With DFT (PBE), we obtain for Sc2PBr2Cl [Pmmm] (+2% biaxial strain in the (010) plane, other dimensions held) a mean nearest-neighbor separation of 2.655 Å, a shortest Cl nearest-neighbour distance of 2.642 Å and a longest center-to-vertex distance in the Cl coordination polyhedron of 2.642 Å. With DFT (PBE), we obtain for monoclinic zirconium(IV) oxide (+2% [001] uniaxial strain, lateral dimensions fixed) a calculated min. direct gap of 3.656 eV. When unstrained ZrO2 (monoclinic, P21/c) is measured, the smallest direct gap is 5.3 eV (electron energy loss spectroscopy). Calculations on cubic LaFeO3 [Pm-3m] (at 2 GPa) with DFT (PBE) yield a length of lattice vector a of 3.862 Å, a density of 6.999 g cm⁻³ and a mean nearest-neighbor separation of 2.091 Å. When LaFeO3 (orthorhombic perovskite, Pbnm setting, Pnma) at ambient pressure is measured, the density is 6.656 g/cm³ (X-ray density). Calculations on ordered Zn0.5Cd0.5O [P4/mmm] with DFT (PBE) (remark: doubtful: it includes the strain energy of another functional's geometry) yield an E_f of -1.0 eV/atom. Calculations on MnFe4Pt2Ni3 [Pm] (-1% uniaxial deformation along [010]) with DFT (PBE) yield a longest center-to-vertex distance in the Ni coordination polyhedron of 2.690 Å and a mean transverse strain ε_trans of 0.260 %. Calculations on A15 Nb3Sb ((001) in-plane biaxial strain of -1.2%) with AM05 (remark: doubtful) yield a DOS near EF (about ±0.2 eV) of 0.451 states/eV per atom. With DFT (PBE), we obtain for a sheet of In6Se5S (remark: doubtful) an E_vac − E_VBM of 6.0 eV. With r2SCAN meta-GGA, we obtain for 3C-carborundum ((001) in-plane biaxial strain of +1.5%) a lowest Γ-point phonon frequency excluding acoustic modes (imaginary reported as negative) of 775.2 cm-1. With DFT (PBEsol), we obtain for IrCuAl2 [P3m1] (in the NiCuAl2 lattice) a product of resistivity and electron mean free path in the ab plane of 8.794 10⁻¹⁶ Ω m² and a product of resistivity and electron mean free path along the c direction of 8.831 10⁻¹⁶ Ω m². Calculations on WTiN [Pmn2_1] with PET-OMat-S (machine-learned potential) yield a polycrystalline shear modulus in the Voigt-Reuss-Hill approximation of 126.8 GPa, a Young's modulus (Voigt–Reuss–Hill average) of 326.9 GPa, a ν_VRH of 0.290, an aggregate compressional wave velocity VP of 6.194 km/s, a polycrystalline shear wave velocity of 3.370 km/s and a θD from elastic constants of 486.4 K. With PBE+D3(BJ), we obtain for Pt2SSe2Te [Pm] (-3.6% biaxial strain in the (100) plane, other dimensions held) a mean nearest-neighbor separation of 2.459 Å, a shortest Pt nearest-neighbour distance of 2.369 Å and a longest center-to-vertex distance in the Pt coordination polyhedron of 2.626 Å. Calculations on PdPtTe4O10 [P-1] with rVV10 yield a B0 of 46 GPa. Calculations on ordered Zr0.5Ti0.5O2 [Cmmm] ((100) in-plane biaxial strain of +0.8%) with DFT (PBE) yield a calculated electronic band gap of 2.0 eV. As measured, unstrained Zr0.5Ti0.5O2 (alloy, Pbcn) has a band gap of 3.65 eV (diffuse reflectance at room temperature). With SevenNet-0 (machine-learned potential), we obtain for Na2V3Cl8 [R-3m] (remark: not the ground state) a lowest Γ-point phonon frequency excluding acoustic modes (imaginary reported as negative) of 62.65 cm-1. With DFT (PBEsol), we obtain for manganese aluminium boride MAB phase a DOS near EF (about ±0.2 eV) of 0.538 states/eV per atom, a spin polarization P close to the Fermi level of 20.05 %, a largest local magnetic moment (spin contribution) of 0.357 Bohr magnetons, an intraband plasma frequency ωp (isotropic average) of 2.647 eV and a ρ × λ (directional average) of 17.76 10⁻¹⁶ Ω m². In experiments on it, the ordered moment is 0.71 μB (for Mn, at 1.6 K, by neutron diffraction). With DFT (PBE), we obtain for CoNi2Si6 [I4/mmm] (+2.25% shear strain between [001] and [100]) a mean nearest-neighbor separation of 2.316 Å, a shortest Co nearest-neighbour distance of 2.309 Å and a longest center-to-vertex distance in the Co coordination polyhedron of 2.332 Å.